DFT results

LaInO₃(010) slab [P2₁/m], 4.1 Å thick film by DFT (PBEsol) => ionization potential (IP) 5.5 eV
Cd₆S₅Se [C2] by r2SCAN meta-GGA => unit cell dimension a 13.24 Å, b lattice parameter 5.918 Å, lattice parameter c 8.373 Å
LaPd₆Si₄ [P6̄m2], Ga-on-Si substitution (9-fold site), 1 out of 12 by PET-OMat-S (machine-learned potential) => substitution energy E_sub 0.1 eV
Pd₃Te₈ [R3̄] by PBEsol+DMFT => maximum PM-phase persistent d-shell moment 0.023 μB, largest instantaneous d-electron local moment 0.790 μB
Ba₂TeH₂(100) slab [I4/mmm], 13.0 Å thick film by HSE06 hybrid DFT => electron affinity 1.7 eV
YNb₂B₆(101̄0) slab [P6/mmm], 4.7 Å thick film by HISS => DOS near E_F (about ±0.2 eV) 0.365 states/eV per atom
BaMgPt2In [I-4m2], Cd substituting for In, 1 in 5 by r2SCAN meta-GGA => DOS near E_F (about ±0.4 eV) 0.443 states/eV per atom
palmierite-type Ba₃Nb₂O₈ [R3̄m], As-on-Nb substitution, 1 out of 4 by DFT (PBEsol) (remark: doubtful) => substitution energy E_sub 4.0 eV
Ni₂SiO₄ [Fd3̄m] by PBEsol+U => largest atomic spin magnetic moment 1.793 μB [observed: Ni2SiO4 (Pnma): ordered moment = 2.08 μB (for Ni, 2 K, neutron powder diffraction)]
ReOF₂ [C2/m] by HSE06 hybrid DFT => calculated band-gap energy 0.0 eV
CoPtNi₂Al₂(110) slab [P4mm], 6.0 Å thick film by HSE06 hybrid DFT (remark: doubtful: the cells may be in different spin or electronic states, so their differences needn't come from the stated change) => net magnetic moment μ 0.5 μB/atom
MnPtGe(112̄0) slab [P6̄m2], 10.6 Å thick film by DFT (PBEsol) => E_vac − E_F 4.7 eV
CaPtAl₄(110) slab [Cmcm], 8.1 Å thick film by HISS => DOS near E_F (about ±0.2 eV) 0.350 states/eV per atom
Sr₄Zn₃Ge [Pmm2], neutral Ge vacancy, 32-atom supercell by r2SCAN meta-GGA => maximum displacement of a host atom from its unrelaxed position 0.147 Å
PtNiGa [C2/m] by optPBE-vdW => calculated band-gap energy 0.0 eV
PbTe₂ [Pa3̄] by PET-OMat-S (machine-learned potential) => cell volume per atom 39 Å³/atom